crystal; space group; case; method; remark; result; experiment
L12 Pt3Ge; Pm-3m; -; PET-OMAD-S (machine-learned potential); -; "G_Hill 62.02 GPa; aggregate Young's modulus Y (VRH) 171.1 GPa; second-order elastic constant C11 302.7 GPa; second-order elastic constant C12 202.1 GPa; second-order elastic constant C44 71.32 GPa; Poisson's ratio (Hill) 0.379"; -
NiCdSi₂O₆; #15; -; DFT (PBEsol); -; average electron effective mass 2.86 m_e; -
ScYAlN₃ (scandium yttrium aluminum nitride); #107; -; DFT (PBEsol); -; volume 11.6 Å^3/atom; -
Hf2Cr3CN4; R-3m; on the lattice of Hf2Ti3CN4; r2SCAN meta-GGA; -; "avg. NN distance r_NN 2.182 Å; mean distance d_avg of the 6 nearest atoms from the Cr site 2.156 Å"; -
WSnTe₄ (tungsten tin telluride); #187; -; rev-vdW-DF2; -; density of electronic states g(E) within roughly 0.2 eV on either side of the Fermi level 0.368 states/eV per atom; -
V2Se3Te; -; sheet, on the lattice of Mo2Se3Te; DFT (PBE); -; largest local magnetic moment (spin contribution) 1.010 μ_B; -
Sb3AsSe3; R3m; +2.4% uniaxial strain along [1-100]; DFT-LDA; -; "strain energy 1.102 meV atom⁻¹; uniaxial stress (tension positive) 0.552 GPa"; -
Zn₃InAlO₆ (zinc indium aluminum oxide); #160; biaxially strained by -0.5% in the (0001) plane; r2SCAN meta-GGA; -; theoretical E_g^dir 1.850 eV; -
CSi₇; #146; -; DFT (PBE); -; volume 15.9 Å^3/atom; -
α-Sn; Fd-3m; +1% biaxial strain in the (111) plane; LDA+SOC; -; density of electronic states g(E) within roughly 0.2 eV on either side of the Fermi level 0.079 states/eV per atom; -
ScYAl₂O₆ (scandium yttrium aluminum oxide); #44; -; HSE06 hybrid DFT; -; theoretical E_g^dir 5.571 eV; -
Cs₃NbO₈ (cesium niobium oxide); #121; -; MACE-MPA-0 (machine-learned potential); without LO-TO splitting; highest Γ-point phonon frequency 818 cm^-1; highest zone-centre phonon 835 cm⁻¹ (powder, room-temperature Raman)
Sr₂BiTaO₆ (strontium bismuth tantalum oxide); #25; under 6 GPa; DFT (PBEsol); -; volume 15.3 Å^3/atom; -
Na₅Cd₂As₃ (sodium cadmium arsenide); #139; -; MS2; doubtful: it includes the strain energy of another functional's geometry; E_f -0.35 eV/atom; -
NiPdGeSi; Pm; -; DFT (PBE); doubtful: it includes the strain energy of another functional's geometry; E_f -0.38 eV/atom; -
GeSnSe4; -; sheet; WC; -; theoretical E_g^dir 0.361 eV; -
PdAu; R-3m; -1% biaxial strain in the (0001) plane; DFT (PBEsol); -; "density of electronic states g(E) within roughly 0.2 eV on either side of the Fermi level 0.640 states/eV per atom; average Fermi velocity 5.246 10⁵ m/s; strain energy 2.512 meV atom⁻¹; mean biaxial stress (tension positive) -2.866 GPa"; -
Mg2Ag3VO6; Fddd; -; PBE+U; -; E_f -1.70 eV/atom; -
VHf₃CN₃; #107; -; MACE-MPA-0 (machine-learned potential); -; E_f -1.45 eV/atom; -
ZrHfGe₂O₈; #82; -; HSE06 hybrid DFT; -; theoretical energy gap 5.72 eV; -
C54 TiSi₂; #70; under biaxial strain of +2% in the (001) plane, other dimensions fixed; PET-OMat-S (machine-learned potential); -; "strain energy 10.05 meV atom⁻¹; mean biaxial stress (tension positive) 5.478 GPa"; -
hexagonal CdS; -; -; B3LYP; -; theoretical energy gap 2.40 eV; band gap 2.4 eV (bulk)
ZrTaC₂ (zirconium tantalum carbide); #166; uniaxial strain ∥ [0001]: +2.4%; rev-vdW-DF2; -; "density of electronic states g(E) within roughly 0.2 eV on either side of the Fermi level 0.284 states/eV per atom; average Fermi velocity 7.342 10⁵ m/s; strain energy 9.260 meV atom⁻¹; uniaxial stress (tension positive) 10.47 GPa"; -
osbornite (TiN); -; -; SCAN; -; volume 9.5 Å^3/atom; volume 9.51 Å³/atom (diffraction)
Mg₂RbAsSe; #119; -; DFT (PBE); -; volume 32.9 Å^3/atom; -
In2AsSb; P-4m2; -; vdW-DF; -; "density of electronic states g(E) within roughly 0.2 eV on either side of the Fermi level 0.479 states/eV per atom; average Fermi velocity 8.755 10⁵ m/s"; -
GaAlSb₂ (gallium aluminum antimonide); #156; biaxially strained by +1% in the (112̄0) plane; DFT (PBEsol); -; lowest zone-centre optic mode frequency (negative when imaginary) 41.90 cm^-1; -
HgZnSe₂ (mercury zinc selenide); #156; [112̄0]–[11̄00] shear strain: +1.5%; MACE-MPA-0+D3(BJ) (machine-learned potential); -; lowest zone-centre optic mode frequency (negative when imaginary) 25.79 cm^-1; -
SnSiO₄; #5; biaxially strained by -2.4% in the (010) plane; MACE-MPA-0+D3(BJ) (machine-learned potential); -; "strain energy 3.818 meV atom⁻¹; mean biaxial stress (tension positive) -1.376 GPa"; -
intermetallic ScTaV₂Re₂; #44; [001]–[010] shear strain: +1.12%; r2SCAN meta-GGA; -; density of electronic states g(E) within roughly 0.2 eV on either side of the Fermi level 0.405 states/eV per atom; -
MgCdZnO₃ (magnesium cadmium zinc oxide); #8; under biaxial strain of +1.5% in the (001) plane, other dimensions fixed; DFT-LDA; -; "hole effective mass m_h* harmonically averaged over directions 0.510 m_e; strain energy 4.793 meV atom⁻¹; mean biaxial stress (tension positive) 3.853 GPa"; -
Pb4Bi2S5Te2; R-3m; -; DFT-LDA; -; E_f -0.61 eV/atom; -